DFT (PBEsol) predicts that caesium [Im-3m, No. 229] (uniaxial strain ε = -1.6% along [001]) has a volume per atom of 109 A^3/atom. In the lab, unstrained Cs (Im-3m) shows a volume of 110.45 Å³/atom (5 K, diffraction).
DFT (PBEsol) gives CuK<sub>5</sub>Sb<sub>2</sub> [R-3m, No. 166] ((0001) plane strained biaxially by +1.2%) (remark: doubtful) a static dielectric constant κ of 16.
MACE-MPA-0 (machine-learned potential) gives VHf<sub>2</sub>N<sub>3</sub> [I4/mmm, No. 139] (remark: without LO-TO splitting) a highest Γ-point phonon frequency of 596 1/cm.
SevenNet-l3i5 (machine-learned potential) gives gallium(III) antimonide a volume per atom of 29 A^3/atom.
PET-MAD-S 1.6 (machine-learned potential) predicts that Co<sub>4</sub>NbTi [F-43m, No. 216] ((110) plane strained biaxially by -3%) has a volume per atom of 12 A^3/atom.
DFT (PBE) gives Pb2SbCl [P4/mmm] (remark: doubtful) an avg. Fermi velocity v<sub>F</sub> of 6.295 10⁵ m/s.
PET-MAD-S 1.6 (machine-learned potential) predicts that In3Al3P3Sb2As [P1] has an E<sub>form</sub> of -0.4 eV per atom.
DFT (PBEsol) predicts that Ge<sub>3</sub>N<sub>2</sub>O<sub>3</sub> [Cmc2<sub>1</sub>, No. 36] has an E<sub>form</sub> of -0.9 eV per atom.